DFT results

According to PET-OMat-S (machine-learned potential), zinc-blende cadmium(II) selenide (space group F4̄3m) (-3% biaxial strain parallel to (110), zero out-of-plane strain) (remark: without LO-TO splitting) has a maximum zone-center phonon frequency (no LO-TO splitting) of 175 1/cm. Experiment gives unstrained CdSe (zincblende, F-43m) a zone-centre TO phonon of 169 cm⁻¹ (300 K).
According to r2SCAN+rVV10, SrBa₂Br₅Cl (space group Cm) has a mean atomic volume of 35.2 Å³ per atom.
At the DFT-PBEsol level, Li₂CdSiS₂Te₂ (space group Fmm2) (remark: doubtful) shows a conduction-band effective mass of 0.21 m0.
According to DFT (LDA), TaPtSi (space group Pnma) has a DOS within ~0.4 eV of E_F of 0.517 states/eV per atom.
At the hybrid DFT (HSE06) level, Hg2MgTe3 (space group Imm2) shows a calculated lowest direct bandgap of 0.965 eV.
At the optB88-vdW level, Sn2HfS2Se4 (space group P3m1) (remark: without LO-TO splitting) shows a maximum zone-center phonon frequency (no LO-TO splitting) of 303 1/cm.
According to optB86b-vdW, MnCoPtNi (space group Pmmm) has a net magnetic moment μ of 1.10 μ_B/atom.
At the DFT (LDA) level, HfTaV₄ (space group F4̄3m) shows a mean atomic volume of 14.7 Å³ per atom.
At the PET-MAD-S 1.6 (machine-learned potential) level, Zr₆Ti₄AgPd (space group I4/mmm) shows a formation enthalpy of -0.08 eV atom⁻¹.
According to r2SCAN+D3(BJ), Rb₂Zn₂OSe₂ (space group C2/m) (+2% uniaxial strain parallel to [100]) has an E_strain of 2.654 meV/atom and a σ_uniaxial (tensile > 0) of 1.798 GPa.
According to DFT (r2SCAN), Be₄Te₃O (space group Amm2) has an average nearest-neighbor distance around Te (CN = 4) of 2.438 Å.
According to PET-OMat-S (machine-learned potential), xenotime-type lutetium(III) phosphate (+1.5% uniaxial strain parallel to [001]) has a mean atomic volume of 11.6 Å³ per atom. When unstrained LuPO4 (I41/amd) is measured, the volume is 11.44 Å³/atom (298 K, diffraction).
According to r2SCAN+rVV10, Hf₂Sn₂PtS₁₀ (space group P3̄m1) has a mean atomic volume of 21.9 Å³ per atom.
According to rev-vdW-DF2, Y₄Si₃Ge (space group Cm) (remark: doubtful: it includes the strain energy of another functional's geometry) has a formation enthalpy of -0.90 eV atom⁻¹.
At the DFT-PBEsol level, TaNiSi (space group F-43m) (at 20 GPa) shows a DOS within ~0.2 eV of E_F of 0.681 states/eV per atom, a Fermi velocity averaged over the Fermi surface of 4.077 10⁵ m/s, a Drude ħω_p (rms average over x, y and z) of 5.063 eV and a (ρλ)_avg over directions of 8.625 10⁻¹⁶ Ω m².
At the PET-OMAD-S (machine-learned potential) level, ScZrW4 (space group F-43m) (-2.25% biaxial strain in the (111) plane) shows a wavenumber of the lowest-lying optical phonon at the Brillouin zone centre (negative if imaginary) of 137.5 1/cm.
At the SevenNet-0 (machine-learned potential) level, In2Te3 (space group P21/m) shows a wavenumber of the lowest-lying optical phonon at the Brillouin zone centre (negative if imaginary) of 19.55 1/cm.
According to BEEF-vdW, CuPt-type InGaP₂ (+1% (101̄0) biaxial strain) has an E_strain of 1.862 meV/atom and a mean in-plane stress (negative in compression) of 1.307 GPa.
According to DFT-PBEsol, TlNbO3 (space group P4mm) (remark: doubtful: it relaxed to a cell whose proportions differ from the given one's by over 8%; without LO-TO splitting) has a maximum zone-center phonon frequency (no LO-TO splitting) of 829 1/cm.
According to hybrid DFT (HSE06), LaCo₃Pd₂ (space group Cmmm) (-3% uniaxial strain parallel to [010]) has a calculated bandgap of 0.00 eV.
According to PET-OMAD-S (machine-learned potential), SrMgCu₂Ga₂ (space group P3̄m1) has a shear modulus (VRH average) of 34.53 GPa, a Young's modulus (Voigt–Reuss–Hill average) of 85.97 GPa, an elastic stiffness constant C11 of 126.4 GPa, an elastic stiffness constant C12 of 43.80 GPa, an elastic stiffness constant C13 of 22.94 GPa and an elastic stiffness constant C33 of 87.64 GPa.
At the rVV10 level, In₂Se₂BrI (space group Cm) (in the In₂Te₂BrI lattice) shows a calculated lowest direct bandgap of 0.877 eV.
At the DFT-PBEsol level, Cs₂Rb₂OAt₂ (space group I4/mmm) shows a bulk modulus K of 11 GPa.
At the WC+SOC level, FeGa (space group Pm3̄m) shows a Fermi velocity averaged over the Fermi surface of 2.453 10⁵ m/s and a maximum atom-resolved spin moment of 0.783 Bohr magnetons.
At the DFT (r2SCAN) level, hafnium diantimonide (HfSb₂) (space group P4/nmm) (+4.5% shear deformation between [110] and [001]) shows an average nearest-neighbor distance of 2.963 Å, a minimum first-shell coordination distance d_min of Hf of 3.000 Å and a largest Hf–ligand distance in the first coordination shell of 3.120 Å.
According to DFT-PBEsol, strontium acetylide-I (+0.5% (100) biaxial strain) has a calculated bandgap of 1.43 eV.
At the DFT (r2SCAN) level, ScBi₅Ga₂O₂ (space group I4/mmm) shows a crystal density of 8.694 g/cm^3, an average nearest-neighbor distance of 2.588 Å, an a-axis lattice constant of 6.844 Å, a c lattice constant of 10.29 Å, an average nearest-neighbor distance around Sc (CN = 2) of 1.954 Å and an average nearest-neighbor distance around Bi (CN = 2) of 2.636 Å.
At the vdW-DF-cx level, Mg₃Te₂S (space group Cc) (0.5 GPa) shows a mean atomic volume of 29.9 Å³ per atom.
According to DFT-PBEsol, Na2H2ClF3 (space group Pm) (+1.5% biaxial strain in the (001) plane) has a calculated bandgap of 4.93 eV.
According to PET-OMAD-S (machine-learned potential), CaTl2Te4 (space group Cccm) has a mean atomic volume of 33.2 Å³ per atom.
According to rMS-RPBEl, VW₂CN₂ (space group Amm2) (in the NbW₂CN₂ lattice) has a DOS within ~0.2 eV of E_F of 0.399 states/eV per atom.
At the DFT-PBEsol level, half-Heusler ZrRhBi (+2% biaxial strain parallel to (001), zero out-of-plane strain) shows a wavenumber of the lowest-lying optical phonon at the Brillouin zone centre (negative if imaginary) of 146.6 1/cm.